Calculated properties

zinc blende HgSe [F-43m] by optB88-vdW → V/N 30 Å³ per atom; vs experiment: volume 28.07 Å³/atom (diffraction)
inverse Heusler CoFe₂Ga by PBE0 → formation energy from the elements -0.1 eV per atom
willemite-type GeO₄Zn₂, structure relaxed at the r²SCAN level by G₀W₀@PBE → calculated minimum direct band gap 4.57 eV; vs experiment: band gap 4.68 eV
C15 ZrCr2 [Fd-3m] by HSEsol → V/N 17 Å³ per atom; vs experiment: volume 15.65 Å³/atom (diffraction)
villiaumite (FNa) by r2SCAN0 → static dielectric constant 5; vs experiment: static permittivity 5.08 (298 K)
Al₂Co₃O₁₂Si₃ garnet by MS2 → formation energy from the elements -2.4 eV per atom
Cd4As2Br3 [Pa-3] by vdW-DF2 → calculated minimum direct band gap 0.55 eV
rock salt CsF [Fm-3m] by DFT (LDA) → G (polycrystalline average) 12.0 GPa, E_iso 32.2 GPa, polycrystalline Poisson's ratio ν 0.341, elastic stiffness constant C11 66.9 GPa, elastic stiffness constant C12 17.3 GPa, elastic stiffness constant C13 17.3 GPa; vs experiment: shear modulus 9.61 GPa (NaCl structure, polycrystal, 298 K, Voigt-Reuss-Hill average of single-crystal constants, from single-crystal elastic constants), Young's modulus 25.41 GPa (NaCl structure, polycrystal, 298 K, Voigt-Reuss-Hill average of single-crystal constants, from single-crystal elastic constants), Poisson's ratio 0.323 (NaCl structure, polycrystal, 298 K, Voigt-Reuss-Hill average of single-crystal constants, from single-crystal elastic constants), C11 50.8 GPa (300 K), C12 13.8 GPa (NaCl structure)
trigonal As₂Mn₂Zn [P-3m1] by r2SCAN+D3 (remark: D3 may have made this false) → calculated Eg 0.0 eV
tetragonal Ba₂Cl₂Cu₃O₄ [I4/mmm] by AM05 → local spin moment on Cu 0.23 μB; vs experiment: ordered moment 0.58 μB (for Cu, 5 K, neutron powder diffraction)
cubic AgCl₆Cs₂In by vdW-DF3-opt2 → lattice constant a 10.433 Å; vs experiment: a = 10.481 Å (cubic double perovskite (elpasolite), powder XRD)
antifluorite Mg₂Si by r2SCAN0 → highest zone-center phonon frequency with LO-TO splitting 365 cm^-1, zone-center LO phonon frequency 365 cm^-1; vs experiment: zone-centre LO phonon 350 cm⁻¹ (300 K, free-carrier Drude term subtracted, dispersive Fourier reflection spectroscopy)
α-O₂Te [P4₁2₁2] by r2SCAN+D4 → formation energy from the elements -1.1 eV per atom; vs experiment: formation enthalpy -325.5 kJ/mol, or -1.125 eV/atom (298 K)
alpha-AlHO₂ by B3LYP → calculated minimum direct band gap 7.74 eV
α-P₄S₃ [Pnma] by r2SCAN-L → lattice constant a 10.660 Å, cell length b 9.767 Å, lattice parameter c 14.181 Å; vs experiment: a = 10.456, b = 9.548, c = 13.625 Å (diffraction, on the paper's own axes)
tetragonal As₂CuO₄ [P4₂/mbc] by DFT (r2SCAN) (remark: without LO-TO splitting) → highest optical phonon frequency at Γ 784 cm^-1; vs experiment: highest zone-centre phonon 810 cm⁻¹ (micro-Raman)